DFT results

| Formula | Space group | Case | measured | Theory | Remark | Result |
|---|---|---|---|---|---|---|
| rock-salt NbC | Fm-3m | - | a = 4.47 Å (fcc, 298 K) | r2SCAN+D3 | - | length of lattice vector a 4.466 Å |
| lacunar spinel GaMo4S8 | F-43m | - | - | SCAN | - | spin moment of molybdenum 0.17 μB |
| monoclinic Sr2CaWO6 | - | - | band gap = 3.51 eV (double perovskite, powder, optical gap quoted from earlier work) | HSEsol | - | computed minimum direct band gap 4.75 eV |
| orthorhombic tetraindium triselenide | Pnnm | - | band gap = 0.64 eV (orthorhombic, direct) | B3LYP | it relaxed far from the starting structure | computed energy band gap 1.4 eV |
| niobium iron antimonide half-Heusler | - | - | - | r²SCAN | - | formation energy from the elements -0.3 eV atom⁻¹ |
| tetragonal ordered In0.5Al0.5P | I-42d | - | In0.5Al0.5P (zincblende random alloy, F-43m): smallest direct gap = 2.6 eV (film, low-temperature optical absorption) | r2SCAN0 | - | computed minimum direct band gap 3.15 eV |
| orthorhombic NaIn(TeO3)2 | Pbca | - | a = 8.265, b = 13.568, c = 10.673 Å (298 K, diffraction, on the paper's own axes) | r2SCAN+rVV10 | - | length of lattice vector a 8.202 Å; unit cell dimension b 13.553 Å; lattice constant c 10.645 Å |
| Tb4GaSbS9 | Aea2 | - | band gap = 2.44 eV (orthorhombic) | HSEsol | 4f levels left out | computed minimum direct band gap 3.08 eV |
| calcium metagermanate perovskite | Pnma | - | a = 5.27 Å (single crystal, 295 K, single-crystal XRD, on the paper's own axes) | BEEF-vdW | - | length of lattice vector a 5.383 Å; unit cell dimension b 7.567 Å; lattice constant c 5.342 Å |
| filled skutterudite CeRu4P12 | - | - | a = 8.038 Å (X-ray diffraction) | HSE06+D3 | - | length of lattice vector a 7.927 Å |
| orthorhombic potassium metavanadate | Pbcm | - | - | LDA | - | high-frequency dielectric constant 3.56 |
| MnI2 | P-3m1 | - | - | revPBE | it relaxed far from the starting structure; in its own antiferromagnetic order | magnetic moment 0.0 Bohr magnetons per atom |
| brannerite-type MgV2O6 | C2/m | - | formation enthalpy = -2208.3 kJ/mol (298 K) | revPBE | it relaxed far from the starting structure | formation energy from the elements -2.4 eV atom⁻¹ |
| marcasite-type ruthenium diantimonide | - | - | a = 5.951, b = 6.674, c = 3.179 Å (diffraction, on the paper's own axes) | B3LYP | - | length of lattice vector a 6.019 Å; unit cell dimension b 6.796 Å; lattice constant c 3.266 Å |
| monoclinic K3Ta2AsSe11 | Cc | geometry from r2SCAN plus rVV10 nonlocal correlation | - | G₀W₀@r2SCAN, plus r2SCAN's shift by spin-orbit coupling | - | computed energy band gap 2.3 eV |
| orthorhombic Th2Se5 | Pbcn | - | volume = 24.07 Å³/atom (diffraction) | HSEsol | - | volume 24 Å³/atom |
| C15 GdFe2 | Fd-3m | - | formation enthalpy = -34.79 kJ/mol, or -0.1202 eV/atom (298 K, solution calorimetry in molten Al) | revPBE+D3 | - | formation energy from the elements -0.1 eV atom⁻¹ |
| orthopyroxene-type manganese metagermanate | - | - | - | PBE0 | - | computed minimum direct band gap 3.60 eV |
| orthorhombic thallium titanyl phosphate | Pna2_1 | - | - | revPBE+D3 | D3 may have made this false | high-frequency dielectric constant 4.47 |
| manganese aluminum oxide spinel | - | - | ordered moment = 3.7 μB (spinel, for Mn, neutron diffraction) | rVV10 | - | spin moment of manganese 3.86 μB |
| schreibersite (triiron phosphide) | - | - | a = 9.107, c = 4.46 Å (tetragonal) | MS2 | - | length of lattice vector a 8.997 Å; lattice constant c 4.334 Å |
| hexagonal Bi2Ge3O9 | P6_3/m | - | a = 7.006, c = 9.786 Å (diffraction) | SCAN | - | length of lattice vector a 6.969 Å; lattice constant c 9.936 Å |
| hexagonal K3SmGa3B12S12I | P6_322 | - | a = 12.921, c = 9.318 Å (293 K, diffraction) | PBE+D3 | - | length of lattice vector a 12.794 Å; lattice constant c 9.262 Å |
| cubic iron(II) chromite | Fd-3m | - | FeCr2O4 (Fddd): band gap = 2.5 eV (single crystal, 10 K, optical conductivity onset from reflectivity) | r2SCAN0 | - | computed minimum direct band gap 4.31 eV |